LDA gives OsO2 (space group P42/mnm) a calculated band gap of 0.00 eV.
PBE+D3(BJ) gives ZnSiN2 (space group #156) (-2% isotropic strain within the (0001) plane) a calculated band gap of 1.10 eV.
WC gives CaAuSb (space group #216) (in the CaAuBi lattice) a calculated band gap of 0.00 eV.
HSE06@PBE gives cubic BaF2 (space group #225) a calculated band gap of 8.89 eV. Experiment gives BaF2 (Fm-3m) a band gap of 10.5 eV.